First-principles data

At the DFT (PBEsol) level, a (001) slab of Ba5As2 in C2/c (8.6 Å thick) shows a DOS near E_F (about ±0.2 eV) of 0.957 states/eV per atom.

According to BEEF-vdW, C substituting for O in La2Sc4Ge3O2 in I4/mmm (1 in 6) (remark: doubtful: it includes the strain energy of another functional's geometry) has a substitution energy of 5.31 eV.

According to SCAN+rVV10, a (010) slab of CaMg2S3 in Immm (8.1 Å thick) has a theoretical band gap of 3.73 eV.

At the DFT (PBEsol) level, the neutral point defect V_{Pd} (site 1 of 3) in Pd5Au2Cu in Pbam (32-atom simulation cell) shows a DOS near E_F (about ±0.4 eV) of 1.121 states/eV per atom.

According to r2SCAN meta-GGA, AlB2-type tungsten diboride has a bulk modulus B of 335 GPa. Measurements on WB2 (P63/mmc) find a bulk modulus of 349 GPa (powder, ultrasonic).

At the rSCAN level, RhPt4 in I4/m shows a theoretical band gap of 0.00 eV.

At the r²SCAN+rVV10 level, a (0001) slab of FeCuO3 in R-3 (13.6 Å thick) (remark: not the ground state) shows a highest spin moment of any atom of 1.982 μ_B.

At the DFT (PBEsol) level, MgZn5O6 in P-4m2 shows a theoretical largest spacing between adjacent energy levels near the Fermi level of 0.923 eV and a theoretical HOMO-LUMO energy gap ΔE_HL of 0.923 eV.

According to HSE06 hybrid DFT, a (001) slab of PtAu in P4/nmm (8.1 Å thick) (remark: doubtful) has a vacuum work function of 5.26 eV.

According to mBEEF, the neutral point defect Li_{i} in AlBr4 in P-1 (30-atom simulation cell) has a net spin magnetic moment per cell of 1 μ_B and a highest spin moment of any atom of 0.386 μ_B.

At the r2SCAN meta-GGA level, a (001) slab of ZrPtSi2 in Cmcm (5.9 Å thick) shows a specific surface energy of 1.64 J/m2.

At the r²SCANh level, BaCaZnNSb in P21/m shows a theoretical band gap of 1.08 eV.

According to TASK, the point defect As_{Si} (site 2 of 2) in barium silicide in R-3m (1 out of 16) has a DOS near E_F (about ±0.4 eV) of 0.192 states/eV per atom.

At the r2SCAN meta-GGA level, Ca3AuAl3Ge2 in P31m shows a DOS near E_F (about ±0.4 eV) of 0.175 states/eV per atom.

According to r2SCAN meta-GGA, a neutral Ca interstitial in Ca2MgZn3 in R-3m (24-atom cell, from the pure elements) has an E_form of 1.78 eV.

According to r²SCAN+D3(BJ), the point defect Cl_{S} (site 1 of 2) in zirconium(IV) sulfide in P63mc (1 out of 16) (remark: doubtful: the moment doesn't fit the electron count, so bands are partly filled on this k-mesh) has a net spin magnetic moment per cell of 0.652 μ_B and a highest spin moment of any atom of 0.107 μ_B.

At the DFT (PBEsol) level, Ca2Pd6Ga in C2/m shows a DOS near E_F (about ±0.4 eV) of 0.405 states/eV per atom, a shear modulus (VRH average) of 37.22 GPa, an aggregate Young's modulus Y (VRH) of 100.8 GPa, a ν_H of 0.354, a polycrystalline P-wave velocity of 4.465 km/s and a shear sound speed (polycrystalline) of 2.124 km/s.

At the AM05 level, a neutral As vacancy (next to 3 Ga and 1 In) in In6GaAs2Sb5 in Cm (42-atom cell, from the pure elements) (remark: doubtful: it includes the strain energy of another functional's geometry) shows an E_form of 1.83 eV.

According to r2SCAN meta-GGA, Ti2In in Cmcm has an a of 3.133 Å, a b of 14.55 Å and a unit-cell edge length c of 4.840 Å.

According to r2SCAN meta-GGA, MgZnSiGeP4 in I-4 has an elastic stiffness c44 of 59.32 GPa, a highest Γ-point phonon frequency of the simulation cell of 460.1 cm⁻¹, an energy of mixing ΔE_mix (reference states: MgZnSi2P4 and MgZnGe2P4, both in space group I-4) of 1.651 meV per atom, a ν_H of 0.269, a polycrystalline P-wave velocity of 6.653 km/s and a shear sound speed (polycrystalline) of 3.740 km/s.

At the r²SCAN+D4 level, a (11-20) slab of Ca2LuSbO6 in R-3 (11.4 Å thick) shows an ionisation energy of 5.93 eV.

At the DFT (PBEsol) level, HfZr5GaSb2 in Amm2 shows a cell volume per atom of 21.2 A^3/atom.

According to WC, a (001) slab of Rb2SrSnTe4 in I-42m (19.9 Å thick) has a theoretical lowest direct band-gap energy E_dir of 1.061 eV.

At the PBEsol0 level, the point defect Ru_{Al} in zinc-blende aluminium nitride (12.5% Ru doping) shows a theoretical largest spacing between adjacent energy levels near the Fermi level of 1.604 eV, a theoretical HOMO-LUMO energy gap ΔE_HL of 0.530 eV, a net spin magnetic moment per cell of 1 μ_B and a highest spin moment of any atom of 0.691 μ_B. Measurements on undoped AlN (zincblende, F-43m) find a band gap of 5.4 eV (indirect).

According to M06-HF, CdHgS2 in I-42d has a theoretical largest spacing between adjacent energy levels near the Fermi level of 5.695 eV and a theoretical HOMO-LUMO energy gap ΔE_HL of 5.695 eV.

According to DFT (PBEsol), the (110) surface of Zr3TiRh4 in P4/mmm (4.4 Å film) has a specific surface energy of 1.72 J/m2.

At the vdW-DF3-opt2 level, a (001) slab of MoRu6Al5 in Immm (6.3 Å thick) (remark: doubtful: it includes the strain energy of another functional's geometry) shows a specific surface energy of 2.55 J/m2.

At the r2SCAN meta-GGA level, Sb substituting for Ge in La2Ni4GeP3 in P-4m2 (1 in 4) shows an a of 4.106 Å, a unit-cell edge length c of 9.453 Å, an average distance from the dopant site to its 4 nearest neighbors of 2.442 Å and a relative change in volume per atom of 1.367 %.

At the HSEsol level, a (10-11) slab of Ag4In in R-3m (5.1 Å thick) shows a theoretical band gap of 0.00 eV.

At the HSE06 hybrid DFT level, the point defect Hf_{Cu} in stannite-type CZGSe (1 out of 8) (remark: doubtful) shows a theoretical largest spacing between adjacent energy levels near the Fermi level of 0.271 eV. Experiment gives undoped Cu2ZnGeSe4 (tetragonal) a band gap of 1.63 eV.

At the r2SCAN meta-GGA level, La2IrPt3Si4 in P-4m2 shows an a of 4.225 Å and a unit-cell edge length c of 10.09 Å.

At the DFT (PBEsol) level, the point defect S_{Cl} in a sheet of thallium(III) oxychloride (1 out of 8) shows a net spin magnetic moment per cell of 1 μ_B and a highest spin moment of any atom of 0.700 μ_B.